Calculated properties

HSE06@PBE run on CsKTeCl6 (space group F-43m), +2% uniaxial strain along [110] finished: calculated minimum direct energy gap = 3.654 eV
r2SCAN run on ordered Si₀.₇₅Sn₀.₂₅ (space group P-4m2), -0.8% biaxial strain in the (001) plane finished: lowest optical phonon frequency at Γ (imaginary shown as negative) = 105.1 cm⁻¹
MACE-MPA-0 (machine-learned potential) run on ζ-FeZn₁₃, -2% biaxial strain in the (001) plane finished: strain energy Es = 4.529 meV atom⁻¹, ⟨σ∥⟩ (tension positive) = -2.564 GPa
r2SCAN run on Ca₆BiSbN₂ (space group Fm-3m) finished: density ρ = 4.319 g/cm^3, mean nearest-neighbour (NN) spacing = 2.634 Å, unit-cell parameter a = 9.732 Å, average nearest-neighbor distance at the 12-coordinate Sb site = 3.441 Å
GW (G0W0 from PBE) run on KF (space group Fm-3m) finished: calculated minimum direct energy gap = 9.816 eV [expt.: band gap 10.9 eV]
LAK run on Sb₂B₃N₅ (space group R3m), +2% uniaxial strain along [0001] finished: N(E) within ~0.2 eV of EF = 0.300 states/eV per atom
PBE run on ordered Hf₀.₂₅Zr₀.₅Ti₀.₂₅N (space group Pmm2), +1% biaxial strain in the (001) plane finished: N(E) within ~0.2 eV of EF = 0.302 states/eV per atom
HSE06@PBE run on wurtzite BeSe (space group P6₃mc), +1.5% biaxial strain in the (0001) plane finished: calculated minimum direct energy gap = 4.804 eV [expt.: unstrained BeSe (zincblende, F-43m): smallest direct gap 5.5 eV (direct gap at zone centre)]
PBE run on TaO₂F (space group P4₂/mmc), at 4.5 GPa finished: relative volume change = -2.320 %
PBEsol run on ScGa2N3 (space group Cm) (remark: doubtful) finished: orientationally averaged effective hole mass (harmonic average) = 0.870 m₀
PBE run on ordered Ge₁.₅Si₁.₅C (space group P3m1) finished: calculated energy gap = 0.00 eV
r2SCAN run on TiSnS₂Se₂, 2D form finished: N(E) within ~0.2 eV of EF = 0.117 states/eV per atom
PBE+D3(BJ) run on w-InN, -3% biaxial strain in the (10-10) plane finished: calculated energy gap = 0.00 eV [expt.: unstrained InN (P63mc): band gap 0.7 eV (300 K, direct)]
PBEsol run on MgZnPI (space group P3m1) finished: volume per atom = 27.8 Å³/atom
LDA run on GaBAsSb (space group R3m), at 2.5 GPa finished: relative volume change = -3.411 %
PBE run on ordered W₀.₅Mo₀.₅Ge₀.₅Si₁.₅ (space group Cm) finished: N(E) within ~0.2 eV of EF = 0.113 states/eV per atom
SevenNet-l3i5 (machine-learned potential) run on Hf₂ZrNbO₈ (space group Pmm2) finished: volume per atom = 11.4 Å³/atom
r2SCAN run on TiSiN₂O (space group Cc), +2.4% biaxial strain in the (010) plane, other dimensions held finished: calculated minimum direct energy gap = 2.586 eV
EAM (force field) run on Ti₃TaCo₈ (space group R3m) finished: volume per atom = 13.1 Å³/atom
PET-OMAD-S (machine-learned potential) run on AlWCP (space group P3m1) (remark: without LO-TO splitting) finished: ω_max(Γ) = 583 cm⁻¹
r2SCAN run on B2 RhIn finished: volume per atom = 16.6 Å³/atom [expt.: volume 16.32 Å³/atom (diffraction)]
MACE-MPA-0 (machine-learned potential) run on ordered Co₂Hf₀.₅Ti₀.₅Ge₂ (space group Cmmm) (remark: without LO-TO splitting) finished: ω_max(Γ) = 341 cm⁻¹
PBEsol run on NaCl-type HgS, at 8 GPa finished: N(E) within ~0.2 eV of EF = 0.441 states/eV per atom, Fermi-surface average of vF = 6.038 10⁵ m/s
PBE run on AgBP₂S₆, 2D form, +1.5% biaxial strain in its plane (remark: without LO-TO splitting) finished: ω_max(Γ) = 648 cm⁻¹
PBE run on ordered Ge₀.₂₅Si₀.₇₅O₂ (space group P2/m), on the lattice of ZrSi3O8 finished: mean nearest-neighbour (NN) spacing = 1.846 Å, average nearest-neighbor distance at the 6-coordinate Ge site = 1.946 Å
MACE-MPA-0 (machine-learned potential) run on ordered Zr₀.₅Hf₀.₅N (space group P-6m2) finished: isotropic shear modulus μ (Hill approximation) = 150.2 GPa, VRH-averaged elastic modulus E = 375.1 GPa, single-crystal elastic constant C11 = 462.8 GPa, single-crystal elastic constant C12 = 138.9 GPa, single-crystal elastic constant C13 = 131.9 GPa, single-crystal elastic constant C33 = 507.3 GPa
PET-OMAD-S (machine-learned potential) run on SrZrPd2Bi2 (space group R3m), -0.5% uniaxial strain along [1-100] finished: strain energy Es = 0.162 meV atom⁻¹, uniaxial normal stress (compression negative) = -0.441 GPa
PBEsol run on HfNiSi₂ (space group Pmm2), at 10 GPa finished: volume per atom = 13.6 Å³/atom
PBEsol run on CuAu-ordered Al₀.₅In₀.₅As (space group P-4m2), +1.6% uniaxial strain along [110], other dimensions held finished: mean nearest-neighbour (NN) spacing = 2.526 Å, shortest In nearest-neighbour distance = 2.631 Å, longest In bond length in the first coordination shell = 2.631 Å
PET-OMat-S+D3(BJ) (machine-learned potential) run on ordered In₀.₇₅Ga₀.₂₅Se (space group Cm) finished: bulk modulus B = 28 GPa
PBEsol run on Sc4Al3N7 (space group Cm) finished: volume per atom = 10.1 Å³/atom
MACE-MPA-0 (machine-learned potential) run on CaPbP (space group P-6m2) finished: formation enthalpy = -0.32 eV per atom